Simulation summary

formula, space group, case, functional, remark, result, experiment
tetragonal Cu2AgZn, P4/mmm, -, PET-OMat-S (machine-learned potential), -, mean atomic volume 13.9 Å³ per atom, -
Ca2La4Pb2ON, I4/mmm, on the lattice of Ca2La4Sn2ON, GGA-PBEsol, without LO-TO splitting, highest optical phonon frequency at Γ 356 1/cm, -
monoclinic Al4Se3S2, C2/m, lattice parameters set to In4Se3S2 values, HSE06, -, calculated E_g 0.00 eV, -
Be2Zn3S4Se, I-4m2, +1.2% shear strain between [100] and [001], MVS, -, calculated E_g (direct) 3.681 eV, -
orthorhombic InGaSe3, Cmc2_1, -, HSE06+D3(BJ), -, formation energy from the elements -0.67 eV atom⁻¹, -
tetragonal ZrGeO4, I4_1md, -, r²SCAN, -, mean atomic volume 11.1 Å³ per atom, ZrGeO4 (I41/a): volume = 10.41 Å³/atom (diffraction)
orthorhombic BaCaBi2O4I2, Amm2, -, LDA, doubtful: it includes the strain energy of another functional's geometry, ΔH_mix relative to CaBiO2I (Cmcm) and BaBiO2I (Cmcm) 12.16 meV/atom, -
AlB2-type YB2, P6/mmm, -, r²SCAN, -, density of states N(E) averaged over approximately E_F ± 0.4 eV 0.296 states/eV per atom; directionally averaged bare plasma frequency 5.219 eV; Drude ħω_p (ab-plane component) 5.407 eV; Drude plasma energy ħω_p along the c axis 4.821 eV; direction-averaged resistivity scaling figure of merit (ρ_0λ) 12.19 10⁻¹⁶ Ω m²; resistivity–mean free path product in the basal plane 11.16 10⁻¹⁶ Ω m², -
cubic Cu2AlSi, Fm-3m, -, GGA-PBEsol, -, mean atomic volume 13.0 Å³ per atom, -
cubic V4Co4SiGe3, P-43m, -, r²SCAN, -, lowest optical-branch frequency at the BZ center (negative for an imaginary mode) 153.6 1/cm, -
Sr2Sn4TeS5, C2, -, GGA-PBEsol, -, calculated E_g 0.55 eV, -
cubic Fe2NiPb, F-43m, -, HSE06, -, density of states N(E) averaged over approximately E_F ± 0.2 eV 0.360 states/eV per atom; spin polarization near the Fermi level -33.72 %; largest on-site spin moment 3.276 μB, -
cubic WNb, Fd-3m, -, GGA-PBEsol, -, λ_e-ph 0.269; average distance an electron travels between collisions at room temperature 15.29 nm, -
OI2, I41/amd, -, LDA, doubtful; without LO-TO splitting, highest optical phonon frequency at Γ 348 1/cm, -
cubic K3TeF, Pm-3m, -, GGA-PBEsol, -, mean atomic volume 28.5 Å³ per atom, -
tetragonal Al5P2AsBi2, I-4m2, lattice parameters set to Al5P2AsSb2 values, HISS, -, calculated E_g 1.13 eV, -